DFT results

crystal; symmetry; case; functional; average volume per atom [Å^3/atom]; experimental value
InSiTe₃; R3̄; -; DFT-HSE06; 34.1; -
La₂AsI₂; P3̄m1; -; r2SCAN+D4; 37.0; -
Rb2O; P63/mmc; -; DFT-r2SCAN; 23.8; Rb2O (Fm-3m): volume = 25.52 Å³/atom (diffraction)
PaRa₂TlO₆; R3̄; -; DFT-r2SCAN; 17.2; -
AuCs₂F₅; P4/mmm; -; r2SCAN+rVV10; 21.9; -
Pb₂AsO₃Cl; R3; -; HSE06+D3; 19.9; -
Li16Mn6SeO23; Cm; -; r2SCAN+U; 9.0; -
LaYO2(C2O4); Cm; -; DFT-HSE06; 12.8; -
Li₄Fe₅P₆O₂₄; Pc; -; r2SCAN+U; 11.5; -
N₂S₃O₂·H₂O; Cm; -; r2SCAN+D4; 14.1; -
MnCr2O4; Fd-3m; -; DFT-r2SCAN; 10.6; volume = 10.72 Å³/atom (diffraction)
ZrMnGe; P-62m; -; DFT-r2SCAN; 17.2; -
Cr₃Si₁₁O₁₆Se₉; R3̄m; -; r2SCAN+rVV10; 17.6; -
NbMnF₆; P1̄; -; DFT-r2SCAN; 14.7; NbMnF6 (R-3): volume = 15.07 Å³/atom (4 K, diffraction)
Lu4Pt7Ga6; Im-3m; -; DFT-r2SCAN; 17.2; -
CaGeB₂O₆; R3̄; -; DFT-PBE; 10.4; -
BiNdRa₂O₆; R3̄m; -; DFT-r2SCAN; 18.3; -
Zn₃LiRbS₄; I4̄m2; -; HSEsol; 24.1; -
Sr2YInTe4; C2/m; -; DFT-r2SCAN; 35.5; -
LaAuZnGe; Cmcm; no spin; DFT-r2SCAN; 21.7; -
Zr₂H₃; Ia3̄d; -; DFT-PBEsol; 10.1; -
AgNa₃S₂; Ibam; -; r2SCANh; 23.0; volume = 23.06 Å³/atom (diffraction)
V₂CdO₅Cl₂; C2/m; -; r2SCAN+rVV10; 16.4; -
InAuS₂; P6₃/mmc; -; DFT-r2SCAN; 23.8; -
Ni₃LiSi₂O₈; R3̄m; -; r2SCAN+U; 9.1; -
BaCo4S4; Cmmm; -; DFT-r2SCAN; 20.1; -
EuZnGaO4; R3m; -; DFT-r2SCAN; 12.7; -
AgBiTe2; P2/m; -; r2SCAN+rVV10; 32.5; AgBiTe2 (P-3m1): volume = 29.89 Å³/atom (diffraction)
CrTeO3F3; R3; -; r2SCAN+U; 12.0; -
Cs₂SiP₂; Ibam; -; DFT-r2SCAN; 33.5; volume = 32.66 Å³/atom (diffraction)
Ir₂Er₆CaPo₂; Imm2; -; DFT-r2SCAN; 27.4; -
Zr₂Sb; I4/mmm; -; DFT-PBE; 22.8; -